Simulation summary

crystal  space group  experiment  functional  remark  bulk modulus K [GPa]
Tl2ZnSiTe4  I-42m  -  PET-OMat-S (machine-learned potential)  -  21
stannite SnZnCu$_2$S$_4$  -  SnZnCu2S4 (ordered kesterite, I-4): bulk modulus 74 GPa (300 K, high-pressure powder XRD)  PET-MAD-S 1.6 (machine-learned potential)  -  73
NaLiMn2Cl6  R3  -  SevenNet-0 (machine-learned potential)  -  21
RbSrCl3  P4/mbm  -  r²SCAN  -  23
monoclinic tantalum oxide Ta$_2$O$_5$  No. 12  -  HSE06  -  73
tetragonal silver copper aluminum telluride AgCuAl$_2$Te$_4$  No. 121  -  LDA  -  60
cubic intermetallic MoMnFeGa  No. 216  -  PBEsol  -  257
monoclinic intermetallic HfAu$_4$Hg  No. 12  -  MACE-MPA-0 (machine-learned potential)  doubtful: it relaxed to a cell whose proportions differ from the given one's by over 8%  98
orthorhombic niobium molybdenum selenide NbMoSe$_4$  No. 51  -  r²SCAN+D3(BJ)  -  48
Rh2NiIn3  P-3m1  -  PBEsol  -  162
orthorhombic MoTi$_2$Ge$_2$Si$_4$  No. 21  -  PET-OMat-S (machine-learned potential)  -  150
rhombohedral Ti$_2$CAs  No. 166  -  PET-OMAD-S (machine-learned potential)  doubtful: it relaxed to a cell whose proportions differ from the given one's by over 8%  159
Li4HfTi3Rh4Pb4  P-43m  -  PBEsol  -  129
monoclinic Sc$_3$LuC$_2$F$_4$  No. 8  -  r²SCAN  doubtful: it relaxed to a cell whose proportions differ from the given one's by over 8%  90
Pd3Pt9Al4  Amm2  -  EAM (force field)  doubtful  236
triclinic Hg$_4$Au$_3$AgSeS$_3$  No. 1  -  PET-MAD-S 1.6 (machine-learned potential)  -  29